Calculated properties

optB88-vdW gives HfAu2 in I4/mmm a density of states within about 0.2 eV of the Fermi energy of 0.521 states/eV per atom and a ⟨vF⟩ of 3.111 10⁵ m/s.
PET-MAD-S 1.6 (machine-learned potential) gives cubic ScNi4Au intermetallic in No. 216 (ε_[111] = +3.6%, uniaxial) a total energy per atom referenced to zero strain of 10.43 meV atom⁻¹ and a σ (uniaxial, tension positive) of 7.138 GPa.
PBEsol gives L12 Fe3Ga in No. 221 ((001) biaxial strain, ε = -1%) a computed energy band gap of 0.0 eV.
MACE-MPA-0 (machine-learned potential) gives hexagonal Sc2GeO in No. 194 a minimum optical phonon frequency ω_min at the Γ point (imaginary modes negative) of 75.36 cm⁻¹.
r2SCAN predicts that tetragonal Al2Pd3Zn intermetallic in No. 123 (with the lattice vectors of Mg2Pd3Zn) has a density of states within about 0.2 eV of the Fermi energy of 0.408 states/eV per atom.
r2SCAN+rVV10 predicts that trigonal ZrHf2SSe5 in No. 156 (uniaxial [11-20] strain of -1.5%, laterally clamped) has a mean distance to the closest neighbouring atom of 2.638 Å, a minimum first-shell distance around Se of 2.657 Å and a largest Se–ligand distance in the first coordination shell of 2.701 Å.
As measured, BS (rhombohedral layered r-BS, R-3m) has a band gap of 3.1 eV (powder, 300 K, UV-visible absorption spectroscopy). DD-r2SCANH predicts that trigonal BS in No. 164 has a computed energy band gap of 3.3 eV.
LDA gives cubic CsO4I in No. 216 a minimum optical phonon frequency ω_min at the Γ point (imaginary modes negative) of -82.24 cm⁻¹.
Experimentally, unstrained AgAlO2 (P63/mmc) has a volume of 11.09 Å³/atom (diffraction). r2SCAN gives delafossite AgAlO2 in R-3m (+0.75% biaxial strain in the (10-10) plane) a V/N of 11 Å³/atom.
r2SCAN+D3(BJ) predicts that Mo2ReS5Te in Cm has an a of 17.02 Å, a unit-cell parameter b of 3.206 Å, a cell length c of 6.588 Å, a ρ_calc of 6.387 g/cm³, a mean distance to the closest neighbouring atom of 2.411 Å and a β angle of the conventional unit cell of 105.5 °.
optB86b-vdW predicts that orthorhombic BaSrCaFeO5 in No. 44 (pressurized to 8 GPa) (remark: doubtful) has a magnetization M of 0.2 μB/atom.
PET-OMat-S (machine-learned potential) predicts that monoclinic MgPb5SSe5 in No. 10 ((001) biaxial strain, ε = +4.5%) has a minimum optical phonon frequency ω_min at the Γ point (imaginary modes negative) of -37.47 cm⁻¹.
PBEsol predicts that monoclinic bismuth sulfide BiS2 in No. 15 has a V/N of 24 Å³/atom.
B3LYP predicts that rhombohedral ordered Ga0.4Al0.6P0.2As0.8 in No. 160 has a computed energy band gap of 2.0 eV.
DD-r2SCANH gives monoclinic niobium vanadium oxide NbVO5 in No. 11 a computed energy band gap of 3.7 eV.
In the lab, LaNi2Ge2 (I4/mmm) shows a band gap of 0 eV (a metal, no gap). HSE12 gives LaNi2Ge2 in I4/mmm a computed energy band gap of 0.0 eV.
PBEsol+DMFT predicts that tetragonal SrNiGeN in No. 129 has a highest long-lived on-site d-electron moment in the paramagnetic (PM) phase of 0.000 Bohr magnetons, a maximum equal-time d-shell moment of 0.681 Bohr magnetons and a quasiparticle mass enhancement of 1.017.
PET-OMat-S (machine-learned potential) predicts that monoclinic Mg3HgRhNi intermetallic in No. 5 has a B0 of 53 GPa.
r2SCAN-L predicts that hexagonal lanthanum calcium silicide LaCaSi4 in No. 191 has a density of states within about 0.2 eV of the Fermi energy of 0.503 states/eV per atom.
r2SCAN predicts that rhombohedral YC3O6H3 in No. 160 has an a of 10.36 Å, a cell length c of 3.963 Å, a ρ_calc of 3.029 g/cm³ and a mean distance to the closest neighbouring atom of 1.268 Å.
HISS gives rhombohedral CsRbK2BeAs2 in No. 160 a B0 of 16 GPa.
PBEsol predicts that orthorhombic AlGa3N2AsSb in No. 25 has a density of states within about 0.4 eV of the Fermi energy of 0.219 states/eV per atom and an ω_max(Γ) of the simulation cell of 482.0 cm⁻¹.
In experiments on CaO (Fm-3m), the band gap is 6.9 eV (direct, optical). HSE06 gives the calcium oxide CaO a computed energy band gap of 5.3 eV.
optB86b-vdW gives tetragonal In2GaAsP2 in No. 119 a computed Eg (direct) of 0.251 eV.
HSE06 gives tetragonal ordered Mg0.5Cd0.25Zn0.25O in No. 121 ((001) biaxial strain, ε = +2.4%) a computed Eg (direct) of 2.995 eV.
In experiments on unstrained PtAl2 (Fm-3m), the band gap is 0 eV (a metal, no gap). HSE06 predicts that CaF2-type PtAl2 (ε_[001] = -3.6%, uniaxial) has a computed energy band gap of 0.0 eV.
r2SCAN+D3(BJ) gives monoclinic copper chloride CuCl3 in No. 12 (remark: not the ground state; without LO-TO splitting) an ω_max(Γ) of 294 cm⁻¹.
HISS predicts that trigonal ordered Sn0.5Ge0.5 in No. 156 ((11-20) biaxial strain, ε = +0.75%) has a computed Eg (direct) of 0.265 eV, a total energy per atom referenced to zero strain of 1.580 meV atom⁻¹ and a ⟨σ∥⟩ (tension positive) of 1.209 GPa.
r2SCAN+D3(BJ)-ATM predicts that rhombohedral ScAlPAs in No. 160 ((11-20) biaxial strain, ε = +0.5%) has a total energy per atom referenced to zero strain of 0.457 meV atom⁻¹ and a ⟨σ∥⟩ (tension positive) of 0.609 GPa.
SCAN predicts that gamma′-TaCo3 ((001) biaxial strain, ε = -0.75%) has a density of states within about 0.2 eV of the Fermi energy of 0.628 states/eV per atom, a ⟨vF⟩ of 3.168 10⁵ m/s, a total energy per atom referenced to zero strain of 1.922 meV atom⁻¹ and a ⟨σ∥⟩ (tension positive) of -3.587 GPa.
PET-MAD-S 1.6 (machine-learned potential) gives tetragonal ordered ZnS0.75Se0.25 in No. 139 a V/N of 17 Å³/atom.
r2SCAN predicts that PbGe4SSe4 in R3m has a minimum optical phonon frequency ω_min at the Γ point (imaginary modes negative) of 30.79 cm⁻¹.